DFT results

* CaS<sub>6</sub>Sr<sub>5</sub> (C2/m, No. 12): r2SCAN+rVV10 (remark: without LO-TO splitting) highest zone-center phonon 258 cm⁻¹
* Cl<sub>2</sub>H<sub>2</sub>Zn (P4<sub>2</sub>/mmc, No. 131): r2SCAN+rVV10 (remark: At 298 K the displacement of H is too large for harmonic theory to hold; without LO-TO splitting) highest zone-center phonon 4394 cm⁻¹
* MgNb<sub>2</sub>O<sub>6</sub> (C2/m, No. 12): DFT-r2SCAN (remark: has imaginary modes; without LO-TO splitting) highest zone-center phonon 870 cm⁻¹; vs experiment: MgNb2O6 (Pbcn): highest zone-centre phonon 906.8 cm⁻¹ (powder, doped, Raman)
* AsO<sub>7</sub>P<sub>2</sub> (P1, No. 1): DFT-r2SCAN (remark: without LO-TO splitting) highest zone-center phonon 1305 cm⁻¹
* eringaite (Ca<sub>3</sub>O<sub>12</sub>Sc<sub>2</sub>Si<sub>3</sub>): DFT-r2SCAN (remark: without LO-TO splitting) highest zone-center phonon 994 cm⁻¹
* CsGaHP3O10 (C2): DFT-r2SCAN (remark: has imaginary modes; without LO-TO splitting) highest zone-center phonon 1347 cm⁻¹
* BF<sub>3</sub>Mg<sub>3</sub>O<sub>3</sub> (P6<sub>3</sub>/m, No. 176): DFT-r2SCAN (remark: without LO-TO splitting) highest zone-center phonon 1354 cm⁻¹
* AsSY (Pnma, No. 62): DFT-r2SCAN (remark: without LO-TO splitting) highest zone-center phonon 281 cm⁻¹
* BMoNdO<sub>6</sub> (P2<sub>1</sub>/c, No. 14): DFT-r2SCAN (remark: without LO-TO splitting) highest zone-center phonon 1462 cm⁻¹
* Cs2NaCo(CN)6 (P21/c): DFT-r2SCAN (remark: without LO-TO splitting) highest zone-center phonon 2216 cm⁻¹
* wurtsalt ZnZrN2 (P3m1): DFT-r2SCAN (remark: without LO-TO splitting) highest zone-center phonon 688 cm⁻¹
* ordered Mg<sub>0.25</sub>Cd<sub>0.75</sub>Te (I-42m, No. 121): r2SCAN+rVV10 (remark: without LO-TO splitting) highest zone-center phonon 252 cm⁻¹
* Cr<sub>5</sub>Se<sub>8</sub>Zn (F-43m, No. 216): DFT-r2SCAN (remark: without LO-TO splitting) highest zone-center phonon 282 cm⁻¹
* GaNOZn (Pmc2<sub>1</sub>, No. 26): DFT-r2SCAN (remark: without LO-TO splitting) highest zone-center phonon 714 cm⁻¹
* CaCoN<sub>2</sub>Sr (C2/m, No. 12): DFT-r2SCAN (remark: without LO-TO splitting) highest zone-center phonon 664 cm⁻¹
* CaGeO<sub>5</sub>V (C2/c, No. 15): r2SCAN+U (remark: has imaginary modes; without LO-TO splitting) highest zone-center phonon 879 cm⁻¹
* BaHgO2 (R-3m): DFT-r2SCAN (remark: without LO-TO splitting) highest zone-center phonon 643 cm⁻¹
* AgF<sub>6</sub>Ti (C2/m, No. 12): r2SCAN+rVV10 (remark: has imaginary modes; without LO-TO splitting) highest zone-center phonon 641 cm⁻¹
* rock-salt NTa: DFT-r2SCAN (remark: has imaginary modes; without LO-TO splitting) highest zone-center phonon 395 cm⁻¹
* CGaTa<sub>2</sub> MAX phase (P6<sub>3</sub>/mmc, No. 194): DFT-r2SCAN (remark: without LO-TO splitting) highest zone-center phonon 668 cm⁻¹
* Sr2NI (R-3m): r2SCAN+rVV10 (remark: without LO-TO splitting) highest zone-center phonon 359 cm⁻¹
* Al<sub>8</sub>C<sub>3</sub>N<sub>4</sub> (R-3m, No. 166): DFT-r2SCAN (remark: without LO-TO splitting) highest zone-center phonon 864 cm⁻¹
* O<sub>7</sub>Sb<sub>2</sub>Sr<sub>2</sub> (Imma, No. 74): DFT-r2SCAN (remark: without LO-TO splitting) highest zone-center phonon 776 cm⁻¹
* H<sub>6</sub>IrKZn (P312, No. 149): DFT-r2SCAN (remark: has imaginary modes; without LO-TO splitting) highest zone-center phonon 2139 cm⁻¹
* hexagonal Cs<sub>2</sub>F<sub>6</sub>FeNa: r2SCAN+U (remark: without LO-TO splitting) highest zone-center phonon 513 cm⁻¹
* K<sub>2</sub>Li<sub>14</sub>O<sub>14</sub>Zr<sub>3</sub> (Immm, No. 71): DFT-r2SCAN (remark: without LO-TO splitting) highest zone-center phonon 743 cm⁻¹
* AlBa<sub>3</sub>FO<sub>4</sub> (Pnma, No. 62): DFT-r2SCAN (remark: without LO-TO splitting) highest zone-center phonon 768 cm⁻¹
* H<sub>6</sub>InNO<sub>6</sub>P<sub>2</sub> (P6<sub>3</sub>mc, No. 186): r2SCAN+rVV10 (remark: has imaginary modes; without LO-TO splitting) highest zone-center phonon 3470 cm⁻¹
* orthorhombic CoMnSi: DFT-r2SCAN (remark: without LO-TO splitting) highest zone-center phonon 440 cm⁻¹
* GeNi<sub>2</sub>SbTi<sub>2</sub> (I-42d, No. 122): DFT-r2SCAN (remark: without LO-TO splitting) highest zone-center phonon 294 cm⁻¹
* Sr3InRhO6 (R-3c): DFT-r2SCAN (remark: without LO-TO splitting) highest zone-center phonon 578 cm⁻¹
* Ba<sub>3</sub>O<sub>5</sub>V (I4/mcm, No. 140): r2SCAN+U (remark: has imaginary modes; without LO-TO splitting) highest zone-center phonon 767 cm⁻¹